Simulation summary

DFT-PBEsol gives MnP-type platinum monogermanide [Pnma] (-1.2% (001) biaxial strain) a unit-cell parameter a of 5.671 Å, a cell parameter along the b axis of 3.657 Å, a length of lattice vector c of 6.175 Å, a crystallographic density Dx of 13.88 g/cm^3, an average nearest-neighbor distance of 2.480 Å and a smallest first-neighbour distance of germanium of 2.480 Å. Experiment gives PtGe (Pnma) a = 5.75, b = 3.72, c = 6.11 Å (powder, X-ray diffraction, on the paper's own axes).
GFN1-xTB (tight binding) gives InGa3P3As [Cm] an atomic volume of 23.3 Å^3/atom.
DFT-PBEsol gives magnesia (MgO) [F-43m] (cell parameters taken from ZnO) a double refraction (ne − no) of 0.000.
AM05 predicts that CaSrHf₂O₆ [P4/mmm] has an atomic volume of 13.6 Å^3/atom.
PBE+D3(BJ) predicts that WMoS₂Se₂ [P3m1] has a unit-cell parameter a of 3.212 Å, a length of lattice vector c of 12.39 Å, a crystallographic density Dx of 7.528 g/cm^3, an average nearest-neighbor distance of 2.447 Å, a smallest first-neighbour distance of sulfur of 2.404 Å and a longest S–X distance (X = first-shell neighbor) of 2.412 Å.
DFT-r2SCAN gives NaAlSi [P4/nmm] (+1% (110) biaxial strain) an atomic volume of 20.9 Å^3/atom. Experiment gives unstrained NaAlSi (P4/nmm) a volume of 21.03 Å³/atom (diffraction).
GFN1-xTB (tight binding) gives SnSi₃ [P-3m1] (-0.5% (10-10) biaxial strain) a lowest optical phonon frequency at Γ (imaginary shown as negative) of 32.34 1/cm.
DFT-PBE predicts that Ir2GeSi [P21] has a unit-cell parameter a of 4.846 Å, a cell parameter along the b axis of 4.837 Å, a length of lattice vector c of 4.853 Å, a crystallographic density Dx of 14.17 g/cm^3, an average nearest-neighbor distance of 2.516 Å and an angle β between the conventional lattice vectors a and c of 91.14 deg.